Computed values

TaSiC2 (Pm) was studied in PET-OMat-S (machine-learned potential), where its incompressibility equals 195 GPa.

Within DFT (r2SCAN), Au2ZnO4 (I41/amd) is found to have a mh* (harmonic average over directions) of 1.756 mₑ.

BAlSb2 (P-4m2) was studied in PET-OMat-S (machine-learned potential), where its VRH shear modulus G equals 37.48 GPa, its modulus of elasticity (Hill average) equals 94.87 GPa, its elastic tensor component C11 equals 114.1 GPa, its elastic tensor component C12 equals 34.13 GPa, its elastic tensor component C13 equals 49.13 GPa and its elastic tensor component C33 equals 115.5 GPa.

Mg3PdCu8 (P-4m2) ([100]–[001] shear strain: +4.5%) was studied in MACE-MPA-0 (machine-learned potential), where its strain energy equals 4.555 meV per atom and its shearing stress equals 2.291 GPa.

Within DFT-PBE, BaSrTiPbO6 (Pmm2) is found to have an electron effective mass of 0.71 mₑ.

AuTlGe (P63mc) was studied in PW91, where its density of states N(E) averaged over approximately EF ± 0.2 eV equals 0.485 states/eV per atom.

Ga2AlPAs2 (I-4m2) (+1% isotropic strain within the (001) plane) was studied in DFT-PBE, where its minimum optical phonon frequency ω_min at the Γ point (imaginary modes negative) equals 80.99 1/cm.

La2CoFeO6 (P4/mmm) was studied in SevenNet-l3i5 (machine-learned potential), where its minimum optical phonon frequency ω_min at the Γ point (imaginary modes negative) equals -25.24 1/cm.

Within DFT-PBE, cubic SbRb3 (Fm-3m) is found to have an electron effective mass of 0.09 mₑ.

BaSrHf2O6 (P4/mmm) (-3% isotropic strain within the (001) plane) was studied in HSE06@PBE, where its calculated E_gap equals 5.39 eV.

Within LDA+U, K2NiF4 (I4/mmm) ([100]–[001] shear strain: +2.25%) is found to have a calculated E_gap of 4.36 eV.

Within r2SCAN+rVV10, PbSi3C (C2/m) is found to have a density of states N(E) averaged over approximately EF ± 0.2 eV of 0.191 states/eV per atom.

Within DFT-PBE, TaMnNiAl (F-43m) is found to have an elastic tensor component C44 of 110.1 GPa, a Poisson's ratio (Hill) of 0.345, a longitudinal wave velocity of the polycrystalline aggregate of 5.390 km s⁻¹, a polycrystalline transverse sound velocity of 2.623 km s⁻¹ and an elastic-constant Debye temperature TD of 369.5 K.

SrYPd4C4 (F222) was studied in revPBE, where its density of states N(E) averaged over approximately EF ± 0.2 eV equals 0.495 states/eV per atom.

A 2D sheet of YI3 (cell parameters taken from SbI3) was studied in DFT-PBE, where its electron effective mass equals 1.24 mₑ.

Na2H4NiSe2O10 (P-1) (-1% isotropic strain within the (100) plane) was studied in MACE-MPA-0 (machine-learned potential), where its cell volume per atom equals 11.2 A^3/atom.

Mg2SSe (P-4m2) was studied in DFT-PBE (remark: without LO-TO splitting), where its highest Γ-point phonon frequency equals 320 1/cm.

AgCoHfF7 (Cmcm) was studied in DFT (r2SCAN), where its total magnetic moment per atom equals 0.30 μB/atom.

Within DFT-PBEsol, TiTaMo2 (Pmmm) is found to have a formation energy of -0.07 eV atom⁻¹.

Within DFT-PBE, Co2AgCu2 (R-3m) (-1.2% isotropic strain within the (0001) plane) is found to have a cell volume per atom of 12.6 A^3/atom.

Within DFT-PBEsol, SiGe (P63/mmc) is found to have a cell volume per atom of 17.6 A^3/atom.

Re2O4Cl5 (P1) (biaxially strained by +1.5% in the (001) plane, cell otherwise fixed) was studied in HSE06@PBE, where its total magnetic moment per atom equals 0.09 μB/atom.

Ni3Al (Fm-3m) was studied in DFT-PBE, where its minimum optical phonon frequency ω_min at the Γ point (imaginary modes negative) equals 180.6 1/cm.

BaMg14Ga (Amm2) was studied in DFT (r2SCAN), where its calculated E_gap equals 0.00 eV.

Within DFT (r2SCAN), Hf3TiO8 (P2/m) (external pressure of 3 GPa) is found to have a maximum first-shell Hf–neighbour separation r_max of 2.071 Å and a volumetric strain of -1.252 %.

A 2D sheet of HfSnS2Se2 (-2% in-plane uniaxial strain perpendicular to the shortest lattice vector) was studied in DFT-PBEsol, where its strain energy equals 2.854 meV per atom and its uniaxial stress as force per unit width (positive for tension) equals -0.856 N/m.

PbSiAs2 (R3m) was studied in DFT (LDA), where its cell volume per atom equals 27.8 A^3/atom.

Mn2NiZnAl4 (Pmmm) was studied in DFT (r2SCAN), where its calculated E_gap equals 0.00 eV.

In the lab, unstrained TiO2 (anatase, I41/amd) shows an electron mass of 1 m_e (smallest effective mass, slightly oxygen-deficient). brookite TiO2 (Pbca) (+0.8% biaxial strain in the (010) plane) was studied in GFN1-xTB (tight binding) (remark: doubtful), where its electron effective mass equals 2.85 mₑ.

Within DFT-PBEsol, Hf2Ti3N5 (Immm) (-1.6% isotropic strain within the (001) plane) is found to have a cell volume per atom of 10.0 A^3/atom.

PbSb2Te4 (I-4m2) was studied in DFT-PBEsol, where its formation energy equals -0.06 eV atom⁻¹.

In the lab, Sb (R-3m) shows a highest zone-centre phonon of 149.2 cm⁻¹ (rhombohedral beta-phase (grey arsenic type), Raman spectroscopy). Within DFT-PBE, rhombohedral Sb (remark: without LO-TO splitting) is found to have a highest Γ-point phonon frequency of 146 1/cm.